r²SCAN run on Sr₂IrRhN₂ [Pmmm] (remark: without LO-TO splitting) finished: highest-frequency Γ mode without LO–TO splitting = 850 cm^-1
HSE run on Pb2TiNbO6 [P4/mmm], -1% biaxial strain in the (001) plane (remark: without LO-TO splitting) finished: highest-frequency Γ mode without LO–TO splitting = 592 cm^-1
PET-OMat-S (machine-learned potential) run on Mg₂Zn₃S₃Te₂ [R3m] (remark: without LO-TO splitting) finished: highest-frequency Γ mode without LO–TO splitting = 348 cm^-1
PET-MAD-S 1.6 (machine-learned potential) run on RbLaF₄ [P4/mmm] (remark: without LO-TO splitting) finished: highest-frequency Γ mode without LO–TO splitting = 370 cm^-1
r²SCAN run on GdScO2 [R-3m], at 8 GPa (remark: without LO-TO splitting) finished: highest-frequency Γ mode without LO–TO splitting = 674 cm^-1
r²SCAN run on Nb2CrMn [Fm-3m], +2% uniaxial strain along [001] (remark: without LO-TO splitting) finished: highest-frequency Γ mode without LO–TO splitting = 266 cm^-1
SevenNet-0 (machine-learned potential) run on MoNiRu [P6̄m2] (remark: without LO-TO splitting) finished: highest-frequency Γ mode without LO–TO splitting = 215 cm^-1
rVV10 run on SbS [P-3m1], +2.25% shear strain between [11-20] and [0001] (remark: without LO-TO splitting) finished: highest-frequency Γ mode without LO–TO splitting = 256 cm^-1
PET-OMat-S (machine-learned potential) run on SrLaYAg [P4mm] (remark: without LO-TO splitting) finished: highest-frequency Γ mode without LO–TO splitting = 118 cm^-1
GGA-PBEsol run on Ta2NbC2 [C2/c] (remark: without LO-TO splitting) finished: highest-frequency Γ mode without LO–TO splitting = 710 cm^-1
vdW-DF3-opt1 run on YFI₂ [P6₃/mmc] (remark: without LO-TO splitting) finished: highest-frequency Γ mode without LO–TO splitting = 290 cm^-1
GGA-PBEsol run on alpha-Ga₂O₃ [R3̄c], under uniaxial strain of +4.5% in the [11̄00] direction, other dimensions fixed (remark: without LO-TO splitting) finished: highest-frequency Γ mode without LO–TO splitting = 637 cm^-1; vs experiment: Ga2O3 (corundum, R-3c): highest zone-centre phonon 686.7 cm⁻¹ (film, Raman scattering)
GGA-PBEsol run on NaCl-type BaO, (001) plane strained biaxially by -0.5% (remark: doubtful: two programs disagree under PBEsol; without LO-TO splitting) finished: highest-frequency Γ mode without LO–TO splitting = 109 cm^-1; vs experiment: unstrained BaO (Fm-3m): highest zone-centre phonon 146 cm⁻¹ (infrared TO mode)
PET-OMat-S (machine-learned potential) run on NaAlO₂ [I4̄2d] (remark: without LO-TO splitting) finished: highest-frequency Γ mode without LO–TO splitting = 777 cm^-1
rVV10 run on Y₂CBr₂ [R3̄m], [112̄0], [0001] shear strain component = +3.6% (remark: without LO-TO splitting) finished: highest-frequency Γ mode without LO–TO splitting = 488 cm^-1
PET-MAD-S 1.6 (machine-learned potential) run on FeSi-type PdAl, +2% (001) biaxial strain, out-of-plane dimension fixed (remark: without LO-TO splitting) finished: highest-frequency Γ mode without LO–TO splitting = 302 cm^-1
r²SCAN run on MgIrRhAl [F4̄3m] (remark: without LO-TO splitting) finished: highest-frequency Γ mode without LO–TO splitting = 357 cm^-1
GGA-PBEsol run on Mg₂Co₃As [R3̄m] (remark: without LO-TO splitting) finished: highest-frequency Γ mode without LO–TO splitting = 362 cm^-1
PET-OMAD-S (machine-learned potential) run on HfNi₅ [Cmmm], (100) plane strained biaxially by -1.5% (remark: without LO-TO splitting) finished: highest-frequency Γ mode without LO–TO splitting = 273 cm^-1
PET-OMat-S (machine-learned potential) run on ordered Mo₁.₅W₀.₅N [Pmm2] (remark: without LO-TO splitting) finished: highest-frequency Γ mode without LO–TO splitting = 568 cm^-1
r²SCAN run on IrPt₄ [I4/m] (remark: without LO-TO splitting) finished: highest-frequency Γ mode without LO–TO splitting = 175 cm^-1
GGA-PBEsol run on Ti₂RhAl₅ [Cmmm] (remark: without LO-TO splitting) finished: highest-frequency Γ mode without LO–TO splitting = 378 cm^-1
r²SCAN run on cotunnite HfO₂ [Pnma], (001) plane strained biaxially by +1.2% (remark: without LO-TO splitting) finished: highest-frequency Γ mode without LO–TO splitting = 701 cm^-1; vs experiment: unstrained HfO2 (monoclinic, P21/c): highest zone-centre phonon 774 cm⁻¹ (highest Raman-active mode, Raman spectroscopy)
GGA-PBEsol run on Nb₄WC₂N₃ [P6̄m2] (remark: without LO-TO splitting) finished: highest-frequency Γ mode without LO–TO splitting = 725 cm^-1